Calculated properties

formula; space group; case; functional; remark; result; measured
CoNi₄Al₅(1 1 0) surface; No. 123; 8.0 Å thick film; r²SCAN; doubtful: it includes the strain energy of another functional's geometry; specific surface energy 1.90 J m⁻²; -
SiO₂ (silica); No. 182; -; HSE; -; "calculated width of the largest electronic gap close to EF 7.280 eV; calculated highest occupied to lowest unoccupied eigenvalue gap 7.280 eV"; SiO2 (phase not stated): band gap 9.0 eV (300 K)
HfVO₄(1 0 0) surface; No. 65; 9.8 Å thick film; GGA-PBEsol; -; specific surface energy 0.95 J m⁻²; -
ordered W₀.₅Mo₀.₅Te₂; No. 12; 2D slab, 2 monolayers; HSE06@PBE; -; calculated electronic band gap 1.35 eV; -
hexagonal niobium diboride; -; Mo_{Nb}, sublattice concentration 1/8; r2SCAN+D3(BJ)-ATM; -; substitution energy 1.43 eV; -
ordered W₀.₅Mo₀.₅S₂; No. 12; -; HSE06@PBE; -; calculated direct gap Eg,dir 2.071 eV; W0.5Mo0.5S2 (alloy, 2H, P63/mmc): smallest direct gap 1.94 eV (80 K, reflectance spectroscopy)
MgO; Fm-3m; (001) surface, 12.8 Å film; HSE06@PBE; -; ionization potential (IP) 6.53 eV; MgO (Fm-3m): ionisation energy 6.7 eV (MIES)
2H-tungsten diselenide; -; Liᵢ×, 24-atom supercell, Se-rich conditions; GGA-PBE; doubtful: it includes the strain energy of another functional's geometry; defect formation energy 0.15 eV; -
ScCu₂InO₄; No. 12; -; LDA; -; Debye temperature ΘD from the average sound velocity 381.5 K; -
C11b tungsten disilicide(0 0 1) surface; -; 3.9 Å thick film; GGA-PBEsol; -; specific surface energy 2.69 J m⁻²; -
LaOs2Si2; I4/mmm; (100) surface, 8.4 Å film; WC; doubtful: it includes the strain energy of another functional's geometry; specific surface energy 2.42 J m⁻²; -
GaAlN2; P4/mmm; (110) surface, 4.1 Å film; HSE06@PBE; -; calculated electronic band gap 2.13 eV; -
BiSbS₃; No. 160; 2D slab, 2 monolayers; PBE+D3(BJ); doubtful; ionization potential (IP) 5.80 eV; -
ordered Ge₀.₅Si₀.₅O₂; No. 20; -; HSE06@PBE; -; calculated electronic band gap 6.32 eV; -
Ru2Ir; -; (0001) film, about 13 Å thick ({111} on the underlying cubic axes), with Fe for the outermost Ru; revPBE; -; net magnetic moment μ 0.93 Bohr magnetons per atom; -
Al4GaAs2Sb3; Cm; -; r²SCAN; -; "unit-cell parameter a 7.307 Å; unit cell dimension b 4.234 Å; cell parameter along the c axis 17.40 Å; crystallographic density Dx 4.316 g/cc; nearest-neighbor distance averaged over all atoms 2.549 Å; Al–neighbour distance averaged over the 4 closest atoms 2.580 Å"; -
cubic perovskite cesium cadmium fluoride; No. 221; Al_{Cd}, sublattice concentration 1/7; GGA-PBEsol; doubtful; substitution energy -3.38 eV; -
AlGa₂As₃; No. 44; Sn_{Ga}, sublattice concentration 1/10; GGA-PBE; doubtful; substitution energy 1.33 eV; -
Fe₃Ni₂(0001) surface; No. 166; 12.1 Å thick film; vdW-DF2; doubtful: it includes the strain energy of another functional's geometry; specific surface energy 1.92 J m⁻²; -
ordered W₀.₅Mo₀.₅Si₂(1 0 0) surface; No. 65; 9.1 Å thick film; PET-OMAD-S (machine-learned potential); -; specific surface energy 2.21 J m⁻²; -
tetragonal strontium titanate(1 0 0) surface; No. 140; 5.6 Å thick film; PBE+U; doubtful: it includes the strain energy of another functional's geometry; specific surface energy 1.08 J m⁻²; -
Y₃AgAu₂Mg₃; No. 38; -; r2SCAN+rVV10; -; calculated electronic band gap 0.00 eV; -
wurtzite magnesium telluride(101̄0) surface; No. 186; 11.9 Å thick film; PBEsol+D3; doubtful: it includes the strain energy of another functional's geometry; specific surface energy 0.43 J m⁻²; -
4H-cadmium iodide; -; 2D slab, 3 monolayers; HSE06@PBE; -; calculated direct gap Eg,dir 3.278 eV; CdI2 (P63mc): smallest direct gap 3.8 eV (at an unstated temperature, by optical reflectivity, on a single crystal)